First-principles data

Formula & Space group & Case & Method & Remark & Result & experiment \\
\hline
beta-indium(II) selenide & - & scandium substitutional on indium, substituted fraction x = 1/16 & HSE06+D3(BJ) & - & calculated widest gap near the Fermi level 1.108 eV; calculated gap between filled and empty levels 1.108 eV & undoped InSe (P63/mmc): band gap = 1.34 eV (12 K, photoluminescence) \\
tetragonal CaGaRh$_2$Si & I4mm & arsenic substitutional on silicon, substituted fraction x = 1/5 & DFT-r2SCAN & - & substitution energy 0.05 eV & - \\
monoclinic palladium(II) selenite (PdSeO$_3$) & C2/m & nanosheet, number of layers: 2 & optB86b-vdW & - & ionization potential 5.11 eV & - \\
NiAu3 & I4/mmm & Pd substituting for Au (site 3 of 3), 16.7% Pd & DFT-r2SCAN & - & density of states within about 0.4 eV of the Fermi level 1.230 states/eV per atom & - \\
trigonal CGePb & P-3m1 & - & PET-MAD-S 1.6 (machine-learned potential) & - & formation energy 0.82 eV per atom & - \\
L12 Pt$_3$Sn & - & silicon substitutional on tin, doped with 12.5% silicon & DFT-r2SCAN & - & lattice constant a 4.008 Å; mean distance from the doped site to its 12 nearest neighbours 2.778 Å; change in volume per atom -1.269 % & - \\
tetragonal PdTa & P4/nmm & lead substitutional on palladium, substituted fraction x = 1/16 & LDA (VWN) & - & density of states within about 0.4 eV of the Fermi level 0.704 states/eV per atom & - \\
tetragonal Bi$_3$O$_2$Sr$_7$ & I4/mmm & lanthanum substitutional on strontium (site 3 of 3), substituted fraction x = 1/14 & DFT-HSE06 & - & density of states within about 0.4 eV of the Fermi level 0.409 states/eV per atom & - \\
trigonal HfPdSi & P31m & neutral silicon vacancy (next to 3 Hf and 6 Pd), 27-atom supercell, elemental reference states & DFT (LDA) & doubtful: it includes the strain energy of another functional's geometry & formation energy 2.15 eV & - \\
trigonal C$_4$MoSiW$_2$ & P3m1 & - & PBEsol+DMFT & - & largest lasting moment of a d shell in the paramagnet 0.197 μB; largest instantaneous moment of a d shell 1.760 μB; mass enhancement of the quasiparticles 1.068 & - \\
orthorhombic MoSiV$_2$ (110) & Ama2 & film 3.8 angstroms in thickness & DFT-r2SCAN & - & work function 4.09 eV & - \\
brownmillerite-type C2A & - & silver substitutional on aluminum (4-fold site), substituted fraction x = 1/8 & DFT-HSE06 & - & calculated widest gap near the Fermi level 4.193 eV; calculated gap between filled and empty levels 0.630 eV; net spin moment of the cell 0.000 μB; largest spin moment on one atom 0.096 μB & - \\
tetragonal GaPtSi & P4/nmm & neutral gallium antisite on the silicon site, 24-atom supercell, elemental reference states & DFT-HSE06 & doubtful: it includes the strain energy of another functional's geometry & formation energy -0.16 eV & - \\
La2Rh2Au & Cmmm & (110) surface, 11.4 Å film & DFT-PBEsol & - & work function 2.66 eV & - \\
monoclinic I$_4$MgV & P2/m & - & MACE-MPA-0+D3(BJ) (machine-learned potential) & without LO-TO splitting & highest zone-center phonon frequency 249 cm⁻¹ & - \\
PtNi3Si4 & P21/m & Zn substituting for Si (next to 6 Ni and 2 Si), 1 in 16 & vdW-DF-cx & doubtful: it includes the strain energy of another functional's geometry & substitution energy 0.33 eV & - \\